| compound | symmetry | case | method | remark | result | expt. |
|---|---|---|---|---|---|---|
| IrRhSrGe2 | I-4m2, #119 | - | LAK | - | formation enthalpy -0.78 eV per atom | - |
| Co6Mn5Si | Immm, #71 | - | MACE-MPA-0 (machine-learned potential) | - | volume per atom 11.6 Å^3/atom | - |
| rock-salt ZnO | Fm-3m | - | optB88-vdW | - | volume per atom 9.9 Å^3/atom | ZnO (P63mc): volume = 11.80 Å³/atom (diffraction) |
| RuMo3Nb4 | Pmmm, #47 | under biaxial strain of +2% in the (001) plane | PBEsol | - | volume per atom 16.4 Å^3/atom | - |
| Ge3S5Te | P3m1 | - | HSE06+D3(BJ) | - | average DOS within approximately ±0.2 eV of the Fermi level 0.184 states/eV per atom | - |
| PtFeHf2Sb2 | I-42d, #122 | under biaxial strain of +1.2% in the (001) plane | PBEsol | doubtful | m_h* (harmonic average over directions) 1.216 mₑ | - |
| C5H11NO5 | Cc | at 6 GPa | r2SCAN+D3(BJ)-ATM | - | volume per atom 6.8 Å^3/atom | C5H11NO5 (Cc) at ambient pressure: volume = 8.36 Å³/atom (122 K, diffraction) |
| Al3In4Sb7 | R3m, #160 | ordered R3m structure with 29% unlike-atom pairs | LDA | doubtful: it includes the strain energy of another functional's geometry | formation enthalpy -0.11 eV per atom | - |
| Ca2MnO4 | I4/mmm | on the lattice of Ca2TaO4 | HSE06 | - | max. atomic spin moment m_s 2.807 μ_B | unstrained Ca2MnO4 (tetragonal, I4/mmm): ordered moment = 2 μB (for Mn, 4.2 K) |
| WGd2O6 | I-42m, #121 | - | PBEsol | - | magnetization M 1.56 μ_B/atom | - |
| HgCrO2 | R-3m, #166 | keeping the CrZnO2 lattice | r2SCAN | - | average nearest-neighbor distance 1.981 Å; mean distance d_avg of the 2 nearest atoms from the Hg site 2.158 Å | - |
| ZnIr3W2 | P4/mmm, #123 | - | r2SCAN | - | formation enthalpy -0.32 eV per atom | - |
| LaAu5 | F-43m | - | PBEsol | - | Poisson's ratio ν_H in the Hill approximation 0.394; v_L (polycrystal) 3.330 km s⁻¹; transverse acoustic velocity v_T in polycrystalline form 1.391 km s⁻¹; Debye characteristic temperature from elastic data 173.4 K | - |
| WTaS2Se2 | R3m, #160 | - | optB88-vdW | - | average DOS within approximately ±0.2 eV of the Fermi level 0.447 states/eV per atom | - |
| Mg2GaSbN4 | Pm | - | vdW-DF2 | - | calculated band gap 0.76 eV | - |
| β-Al2TiO5 | Cmcm | +2.4% biaxial strain in the (001) plane, other dimensions held | rigid-ion Morse (force field) | doubtful: it relaxed to a cell whose proportions differ from the given one's by over 8% | elastic strain energy 18.20 meV/atom; ⟨σ_∥⟩ (tension positive) 11.23 GPa | - |
| U2Cu4As5 | I4/mmm | - | r2SCAN | - | volume per atom 17.7 Å^3/atom | - |
| palmierite-type barium orthovanadate | - | +1% [1-100] uniaxial strain | r2SCAN | - | cell length c 21.30 Å; crystal density 5.134 g/cc; average nearest-neighbor distance 1.932 Å; distance from vanadium to the closest atom in its first coordination shell 1.703 Å; distance from V to its farthest first-shell neighbor 1.723 Å; avg. transverse strain ε_T -0.285 % | unstrained Ba3V2O8 (R-3m): a = 5.78, c = 21.34 Å (single crystal, 298 K), density = 5.14 g/cm³ |
| LaYAl2O6 | R32 | - | PBEsol | doubtful | m_h* (harmonic average over directions) 0.995 mₑ | - |
| MgSnSSe | P63mc | on the lattice of CdSnSSe | DD-RSH-CAM | - | calculated smallest direct gap 2.502 eV; median of the energy distribution of optical transitions 5.271 eV | - |
| Ni4Pt3Mn | P4/mmm, #123 | under biaxial strain of -0.5% in the (001) plane | HSE06 | not the ground state | calculated band gap 0.00 eV | - |
| ZnInCsSe2 | Cmme, #67 | - | r2SCAN | - | lattice parameter along the a axis 5.876 Å; b-axis length 14.88 Å; cell length c 7.775 Å; crystal density 4.600 g/cc; average nearest-neighbor distance 2.814 Å | - |
| Rh8Au | I4/mmm | -1% biaxial strain in the (001) plane | r2SCAN | - | lattice parameter along the a axis 8.078 Å; cell length c 3.872 Å; crystal density 13.41 g/cc; average nearest-neighbor distance 2.637 Å; distance from gold to the closest atom in its first coordination shell 2.730 Å; distance from Au to its farthest first-shell neighbor 2.758 Å | - |
| CaMgAg3AuIn2 | R-3m | - | LDA | doubtful: it includes the strain energy of another functional's geometry | E − E(Cm ordering) -0.639 meV/atom | - |
| BiIn3Ag2 | Fmm2, #42 | - | PBEsol | - | bulk modulus 64 GPa | - |
| InGaAl5As7 | R3m | - | PBEsol | doubtful | static dielectric constant κ 12.9 | - |
| Ru4NiRh3Co6 | Pm | - | r2SCAN | doubtful | formation enthalpy 0.10 eV per atom | - |
| Bi2Zn2O7 | C2/m, #12 | - | PET-OMAD-S (machine-learned potential) | - | volume per atom 14.6 Å^3/atom | - |
| Pb4PBiS | I4mm | at 1 GPa | PBEsol | - | volume per atom 29.1 Å^3/atom | - |
| SrPtCu4 | P-6m2 | - | SevenNet-l3i5 (machine-learned potential) | - | volume per atom 16.7 Å^3/atom | - |
| α-Ga2O3 | R-3c | +2.4% biaxial strain in the (10-10) plane | HSE06 | - | cell length c 13.78 Å; crystal density 6.251 g/cc; average nearest-neighbor distance 1.929 Å; distance from oxygen to the closest atom in its first coordination shell 1.926 Å; distance from O to its farthest first-shell neighbor 2.132 Å; relative change in the (10-10) interplanar spacing -1.793 % | unstrained Ga2O3 (alpha, R-3c): density = 6.44 g/cm³; unstrained Ga2O3 (α (corundum type), R-3c): a = 4.979, c = 13.429 Å (297 K, X-ray diffraction) |
| Pt2CoW2Si4 | P3m1, #156 | keeping the W2CoNi2Si4 lattice | PBEsol | - | average DOS within approximately ±0.2 eV of the Fermi level 0.392 states/eV per atom | - |